Compound, Space group, Case, Method, Remark, Result, experimental value
SnIn2MgAs4, I-42m, +1% (001) biaxial strain, HSE, -, calculated minimum direct band gap 0.741 eV; elastic strain energy 1.289 meV per atom; average of the two in-plane principal stresses (tension taken as positive) 0.728 GPa, -
In2CaS3O, Cm, -, DD-r2SCANH, -, calculated minimum direct band gap 3.152 eV, -
Sr3BAsO3, P63/mmc, -, HSE, -, calculated minimum direct band gap 2.965 eV, -
Sn4HgS5, R-3m, -, HSE, -, calculated minimum direct band gap 0.208 eV, -
In2AlN3, P-3m1, -1.6% biaxial strain in the (0001) plane, HSE, -, calculated minimum direct band gap 2.397 eV, -
BiSeBr, P21/m, +2.25% shear strain between [010] and [100], HSE06+D3, -, calculated minimum direct band gap 2.340 eV; elastic strain energy 0.219 meV per atom; shear stress component 0.092 GPa, "BiSeBr (Pnma): smallest direct gap = 1.54 eV (film, room-temperature photoluminescence peak)"
NaIF2, P63/mmc, -, DD-r2SCANH+SOC, -, calculated minimum direct band gap 3.528 eV, -
Bi2WO6, Aea2, -1.5% uniaxial strain along [010], evGW0@r2SCAN, -, calculated minimum direct band gap 3.690 eV, -
wurtzite BeO, P63mc, -, HSE, -, calculated minimum direct band gap 9.638 eV, "band gap = 10.59 eV (ground-state structure, not zinc-blende; at Γ)"
BaMg5P4, P-3m1, -, optB88-vdW, -, calculated minimum direct band gap 1.583 eV, -
YSi2TaO8, I-4m2, -, DD-r2SCANH, -, calculated minimum direct band gap 6.380 eV, -
β-GaS, P63/mmc, +2% uniaxial strain along [11-20], r2SCAN+D3(BJ), -, calculated minimum direct band gap 2.015 eV, "unstrained GaS (hexagonal, P63/mmc): smallest direct gap = 3.05 eV"
calcium peroxide, Pna21, -3% (001) biaxial strain, HSE, -, calculated minimum direct band gap 5.874 eV, -
ZnPtTaLi, F-43m, -, HSE, -, calculated minimum direct band gap 1.635 eV, -
rhombohedral barium bismuthate, R-3, [1-100]–[0001] shear strain: +2.25%, HSE, "doubtful: the cells may differ in a second way, such as a distortion that only some of them made, so their differences needn't come from the stated change", calculated minimum direct band gap 2.062 eV; elastic strain energy 0.318 meV per atom; shear stress component 0.857 GPa, -
In2SSe2, Cc, -, HSE, -, calculated minimum direct band gap 1.952 eV, -
Mg5ZnO6, P4/mmm, -, revTPSS, -, calculated minimum direct band gap 3.818 eV, -
InB4NAs4, R3m, -2.4% (10-10) biaxial strain, vdW-DF2, -, calculated minimum direct band gap 0.146 eV, -
bismuth oxyselenide, I4/mmm, at a pressure of 10 GPa, HSE, -, calculated minimum direct band gap 2.325 eV, -
ZnCd2S2Te, P3m1, -, CAM-B3LYP, -, calculated minimum direct band gap 3.050 eV, -
Al3GaB2P6, P3m1, -, r2SCAN0, -, calculated minimum direct band gap 2.505 eV, -
nitrogen, P63/mmc, at a pressure of 1.5 GPa, DD-PBE0, -, calculated minimum direct band gap 13.48 eV, "N2 (Pa-3): optical gap = 8.5 eV (film, 6 K, VUV absorption)"
Zn7S2Se2Te3, C2/m, on the lattice of Sn7S2Se2Te3, HSE, -, calculated minimum direct band gap 0.542 eV, -
HgBa2O3, R-3m, -, DSH, -, calculated minimum direct band gap 4.633 eV, -
ZnCsSbCl6, P312, -, LDA, -, calculated minimum direct band gap 3.338 eV, -
Bi2CuBa2Li, P-6m2, -, HSE, -, calculated minimum direct band gap 0.457 eV; directional harmonic mean hole mass ⟨1/m_h*⟩⁻¹ 0.080 m₀, -
HgK2Te, Fm-3m, -, HSE, -, calculated minimum direct band gap 2.359 eV, -
GaNbO4, Pnc2, -, GGA-PBEsol, -, calculated minimum direct band gap 3.228 eV, -
Li2KRbSe2, P4mm, "+3% equibiaxial strain in (110), other strain components zero", HSE, -, calculated minimum direct band gap 3.116 eV, -
PbSrTe2, R-3m, -, B3LYP, -, calculated minimum direct band gap 2.593 eV, -
PbSn2Ca3Te6, C2/m, +0.5% (001) biaxial strain, HSE, -, calculated minimum direct band gap 0.763 eV; elastic strain energy 0.438 meV per atom; average of the two in-plane principal stresses (tension taken as positive) 0.425 GPa, -
chalcopyrite CuAlSe2, I-42d, -, Hartree-Fock, -, calculated minimum direct band gap 9.073 eV, "band gap = 2.72 eV (298 K, direct)"